{"formula": "Zn2SO", "sg": "Pm, No. 6", "xc": "PBEsol+D3", "orientationally averaged effective hole mass (harmonic average) [m_0]": 0.457, "max. Γ phonon freq. (computed cell) [cm-1]": 524.1}
{"formula": "CaThI4Br2", "sg": "C2", "xc": "rVV10", "G_VRH [GPa]": 7.18, "Young's modulus (Voigt–Reuss–Hill average) [GPa]": 18.78, "max. Γ phonon freq. (computed cell) [cm-1]": 204.0, "enthalpy of mixing ΔH_mix from the C2/m end members CaThI6 and CaThBr6 [meV/atom]": 8.988, "Hill-averaged Poisson ratio": 0.309}
{"formula": "Ti5In", "sg": "P4/mmm, No. 123", "xc": "DFT (LDA)", "V/N [A^3/atom]": 16.7}
{"formula": "MgAl2Se4", "sg": "I-42m, No. 121", "xc": "DFT-r2SCAN", "G_VRH [GPa]": 20.87, "Young's modulus (Voigt–Reuss–Hill average) [GPa]": 53.61, "stiffness matrix element C11 [GPa]": 63.75, "stiffness matrix element C12 [GPa]": 46.98, "stiffness matrix element C13 [GPa]": 26.15}
{"formula": "Sc2PdZn", "sg": "P4/mmm, No. 123", "xc": "PBEsol+DMFT", "largest local d moment surviving at long times in the paramagnet [μ_B]": 0.000, "largest instantaneous d-electron local moment [μ_B]": 0.740, "quasiparticle mass renormalization": 1.002}
{"formula": "Rb2AgRhH6", "sg": "P-3m1, No. 164", "case": "-4.5% biaxial strain in (0001), no Poisson relaxation", "xc": "DFT-PBEsol", "wavenumber of the lowest-lying optical phonon at the Brillouin zone centre (negative if imaginary) [cm-1]": 39.85, "relative permittivity εr (electronic contribution, averaged over directions)": 4.000, "long-wavelength refractive index n∞ averaged over polarisation directions": 2.000, "signed birefringence (nε − nω)": 0.482}
{"formula": "Mg2Zn3Al", "sg": "R-3m, No. 166", "xc": "DFT-PBEsol", "remark": "without LO-TO splitting", "maximum zone-center phonon frequency (no LO-TO splitting) [cm-1]": 348}
{"formula": "Sb2OSe2", "sg": "C2/m, No. 12", "xc": "MACE-MPA-0+D3(BJ) (machine-learned potential)", "ΔEf [eV/atom]": -0.71}
{"formula": "cubic perovskite BaRuO3", "sg": "Pm-3m, No. 221", "xc": "LDA (VWN)", "remark": "doubtful", "density of states N(E) averaged over approximately EF ± 0.2 eV [states/eV per atom]": 0.921, "largest atomic spin magnetic moment [μ_B]": 0.375}
{"formula": "TiTeS", "sg": "Cm, No. 8", "xc": "r2SCAN+D3(BJ)", "V/N [A^3/atom]": 23.8}
{"formula": "ordered Mg0.4Cd0.6S0.8Se0.2", "sg": "R3m, No. 160", "case": "+0.75% (10-10) biaxial strain", "xc": "DSH", "computed VBM–CBM gap [eV]": 2.66}
{"formula": "KCaBr3", "sg": "Cmcm, No. 63", "xc": "DFT-HSE06", "cell length a [Å]": 4.288, "lattice parameter b [Å]": 14.35, "c [Å]": 10.79, "mass density [g/cm^3]": 3.192, "mean nearest-neighbour (NN) spacing [Å]": 2.983, "shortest center-to-vertex distance in the Ca coordination polyhedron [Å]": 2.889}
{"formula": "CoRu7", "sg": "Fm-3m, No. 225", "xc": "PET-OMat-S (machine-learned potential)", "bulk modulus [GPa]": 281}
{"formula": "CsLiSO4", "sg": "F-43m, No. 216", "measured": "CsLiSO4 (Pnma): volume 16.19 Å³/atom (diffraction)", "xc": "DFT-PBEsol", "V/N [A^3/atom]": 17.0}
{"formula": "MoNiAl2", "sg": "P4/mmm, No. 123", "xc": "HISS", "remark": "doubtful: differences from other cells or methods may come from unequal k-meshes, smearings or other settings; without LO-TO splitting", "maximum zone-center phonon frequency (no LO-TO splitting) [cm-1]": 410}
{"formula": "ordered Sn0.75Si0.25O2", "sg": "Cmmm, No. 65", "xc": "rigid-ion Morse (force field)", "V/N [A^3/atom]": 11.0}
{"formula": "Rh5Pt", "sg": "P4/mmm, No. 123", "xc": "DFT-PBEsol", "ρ × λ parallel to the c axis [10⁻¹⁶ Ω m²]": 4.111}
{"formula": "TiAuZnGa", "sg": "Pmmm, No. 47", "xc": "DFT-PBEsol", "wavenumber of the lowest-lying optical phonon at the Brillouin zone centre (negative if imaginary) [cm-1]": 92.23}
{"formula": "InGa2Zn", "sg": "Pmmm, No. 47", "xc": "optB88-vdW", "remark": "doubtful: it includes the strain energy of another functional's geometry", "ΔEf [eV/atom]": 0.07}
{"formula": "KAg3SnSe4", "sg": "P-43m, No. 215", "xc": "r2SCAN+D3(BJ)-ATM", "relative permittivity εr (electronic contribution, averaged over directions)": 4.925, "long-wavelength refractive index n∞ averaged over polarisation directions": 2.219, "signed birefringence (nε − nω)": 0.000}
{"formula": "ordered In0.5Al0.5P", "sg": "P3m1, No. 156", "case": "external pressure of 1 GPa", "measured": "In0.5Al0.5P (zincblende random alloy, F-43m): smallest direct gap 2.6 eV (film, low-temperature optical absorption)", "xc": "DFT-HSE06", "computed min. direct gap [eV]": 2.517}
{"formula": "Cu2ZrTe3", "sg": "C2/m", "case": "at 2 GPa", "xc": "DFT-r2SCAN", "V/N [A^3/atom]": 24.4}
{"formula": "Au3InSb", "sg": "P-6m2", "xc": "MACE-MPA-0 (machine-learned potential)", "wavenumber of the lowest-lying optical phonon at the Brillouin zone centre (negative if imaginary) [cm-1]": -32.48}
{"formula": "Ti2Hf2CN3", "sg": "Imm2, No. 44", "case": "keeping the Ti2Nb2CN3 lattice", "xc": "HSE12+SOC", "computed VBM–CBM gap [eV]": 0.00}